Calculated properties

1. K2PtF4Cl2 [I4/mmm, no. 139]: LDA E_f -2.00 eV atom⁻¹
2. magnesium carbodiimide (MgCN2) [R-3m, no. 166]: vdW-DF2 mean atomic volume 11.6 Å^3/atom
3. LaCuGa3 [Fmm2, no. 42]: r2SCAN mean atomic volume 19.1 Å^3/atom [measured: LaCuGa3 (I4mm): volume 19.17 Å³/atom (293 K, diffraction)]
4. CdZn3Se4 [R3m, no. 160], +2.4% biaxial strain in the (11-20) plane: PBEsol mean atomic volume 24.4 Å^3/atom
5. MgZrZn [P4/nmm, no. 129]: HSE06 (remark: without LO-TO splitting) highest Γ-point phonon frequency 233 cm⁻¹
6. AlGeTe2 [R-3m], on the lattice of InGeTe2: r2SCAN average nearest-neighbor distance 3.026 Å, mean Al-site bond distance (CN = 6) 3.003 Å
7. ZnSnSbP [Cc]: PET-OMAD-S (machine-learned potential) E_f -0.08 eV atom⁻¹
8. InB2As2Sb [Imm2, no. 44]: PET-OMAD-S (machine-learned potential) lowest zone-centre optic mode frequency (negative when imaginary) 65.71 cm⁻¹
9. CdZn3SeTe3 [R3m, no. 160]: r2SCAN+D4 theoretical E_gap 1.41 eV
10. LiMgPdSn-type CrFeCoGe: PET-OMat-S (machine-learned potential) (remark: without LO-TO splitting) highest Γ-point phonon frequency 248 cm⁻¹
11. BaN6 [P21/m]: vdW-DF mean atomic volume 17.5 Å^3/atom
12. CuAs [P-3m1, no. 164]: rev-vdW-DF2 (remark: doubtful: it includes the strain energy of another functional's geometry) E_f 0.15 eV atom⁻¹
13. Ti4CN3 [P2/m, no. 10]: MACE-MPA-0 (machine-learned potential) mean atomic volume 9.6 Å^3/atom
14. CsScSeTe [R3m, no. 160]: MACE-MPA-0 (machine-learned potential) lowest zone-centre optic mode frequency (negative when imaginary) 57.90 cm⁻¹
15. CaMgC4 [Cmmm]: LDA directionally averaged hole effective mass (harmonic mean) 1.349 m0
16. CaSrSeTe [R3m]: r2SCAN directionally averaged hole effective mass (harmonic mean) 0.423 m0